When the (110) surface of Ca4YIn5 (space group P4/mmm) (5.4 Å film) is calculated with HSE06, the computed bandgap is 0.00 eV.
We ran HSE12 on Nb₂Cu₃O₈ (space group P-1, no. 2) (remark: not the ground state; doubtful) and found that its computed largest gap near EF is 3.833 eV. In experiments on Nb2Cu3O8 (P-1), the band gap is 2.5 eV (film, 145 nm, 295 K, UV-vis absorption edge).
We ran PBEsol on Al₂Ga₂InYN₆ (space group C2, no. 5) and found that its orientationally averaged effective hole mass (harmonic average) is 1.194 mₑ, its isotropic shear modulus μ (Hill approximation) is 63.22 GPa, its Hill-averaged Young's modulus is 168.2 GPa, its highest phonon frequency at q = 0 for the cell used in the calculation is 690.0 cm-1, its alloy formation enthalpy from the Imm2 parent compounds InGaAlN₃ and YGaAlN₃ is -13.26 meV/atom and its Poisson's ratio from the Hill-averaged bulk and shear moduli is 0.330.
We ran LDA on a sheet of HMnCl₃ (space group P-1, no. 2) (1 monolayer) (remark: not the ground state) and found that its maximum spin magnetic moment on a single atom is 4.577 μB.
We ran PBEsol on the neutral point defect V_Ge in Sn₃AuCa₃Ge₂ (space group P31m, no. 157) (periodic cell with 27 atoms) and found that its density of states N(E) averaged over approximately EF ± 0.4 eV is 0.408 states/eV per atom.
When Ti8C5 (space group R-3m) is calculated with r2SCAN, the density of states N(E) averaged over approximately EF ± 0.4 eV is 0.473 states/eV per atom.
When the (110) surface of WCr3 (space group Fm-3m) (6.2 Å film) is calculated with PBEsol+SOC (remark: doubtful), the surface energy γ is 3.53 J m-2.
When ZnCd₄S₄Te(100) (space group I-4m2, no. 119) (6.2 Å thick) is calculated with HSE06, the computed lowest direct bandgap is 1.890 eV.
We ran PBEsol on MgBaAsH (space group P3m1, no. 156) and found that its mean atomic volume is 21.4 Å3/atom.
We ran HSE06+D3(BJ) on the point defect As_S (site 3 of 3) in PtTiS₃Te (space group P3m1, no. 156) (x_As = 16.7%) and found that its density of states N(E) averaged over approximately EF ± 0.4 eV is 0.270 states/eV per atom.
We ran GAM on LaYMg2Cd4 (space group P4/mmm) and found that its E_f is -0.20 eV atom⁻¹.
When Mo₂WO₆(100) (space group P4₂/mnm, no. 136) (9.8 Å thick) is calculated with PBEsol, the work function is 6.05 eV.